| Crystal | Space group | System | Functional | Remark | Result | measured |
|---|---|---|---|---|---|---|
| NiPt7 | Fm-3m, cubic | [111] axis strained by -3%, remaining dimensions unchanged | PBEsol | - | mean distance to the nearest neighbour 2.687 Å; shortest distance from Pt to its first shell of neighbours 2.687 Å; longest distance from Pt to its first shell of neighbours 2.741 Å | - |
| Al2Ru | Pnma, orthorhombic | - | r²SCAN | - | density 6.197 g/cm³; mean distance to the nearest neighbour 2.560 Å; lattice constant a 5.045 Å; lattice constant b 4.135 Å; lattice constant c 7.966 Å; shortest distance from Ru to another atom 2.541 Å | Al2Ru (Fddd): density 6.206 g/cm³ (X-ray) |
| C5Si2Ti2W | R3m, rhombohedral | at 5 GPa | PBEsol | - | computed band gap 0.00 eV | - |
| rock-salt mercury sulfide | - | - | AM05 | - | density of states within about 0.2 eV of the Fermi level 0.430 states/eV per atom; mean Fermi velocity 5.258 10⁵ m/s; energy relative to the R3m structure 66.24 meV/atom | - |
| ErS2Tl | R-3m, rhombohedral | - | PBEsol | - | density of states within about 0.2 eV of the Fermi level 1.544 states/eV per atom; mean Fermi velocity 0.657 10⁵ m/s; spin polarisation near the Fermi level -93.81 %; largest spin moment on one atom 2.697 μB | - |
| Ba2InP2 | Cmc21 | - | r2SCAN+rVV10 | - | computed band gap 0.00 eV | - |
| Sr3SnSe | Pm-3m | - | PBEsol | - | longitudinal speed of sound in a polycrystal 3.745 km/s; transverse speed of sound in a polycrystal 2.198 km/s; elastic Debye temperature 216.0 K | - |
| Al2Ga4PSb5 | P3m1, trigonal | - | HSE06 | - | computed smallest direct gap 0.466 eV | - |
| Al5As4In2P3 | R3m, rhombohedral | - | SCAN | - | hole mass (harmonic mean over directions) 0.271 m_e | - |
| Bi6GeTe10 | R-3m, rhombohedral | - | revPBE0 | - | computed band gap 1.60 eV | - |
| AgLuS2 | I41md, tetragonal | - | DD-r2SCANH | - | computed band gap 2.20 eV | - |
| CaAgSn2 | P4/nmm | on the lattice of CaAgBi2 | HSE06 | - | computed band gap 0.00 eV | - |
| montroydite (HgO) | Pnma | -2.4% biaxial strain in the (010) plane | r2SCAN+D3(BJ) | - | volume 15.8 Å³ per atom | unstrained HgO (Pnma): volume 16.07 Å³/atom (diffraction) |
| C4Cl4S3 | P-1, triclinic | biaxially strained by +0.75% in the (001) plane | rVV10 | - | energy relative to the unstrained cell 0.198 meV/atom; mean in-plane stress, positive in tension 0.196 GPa | - |
| TlNO2 (thallium nitrite) | P3121, trigonal | biaxially strained by +1.2% in the (0001) plane | MACE-MPA-0 (machine-learned potential) | - | volume 18.2 Å³ per atom | - |
| Hg2Mn2S3Te | Pmmm, orthorhombic | - | SevenNet-l3i5 (machine-learned potential) | not the ground state | formation energy -0.11 eV per atom | - |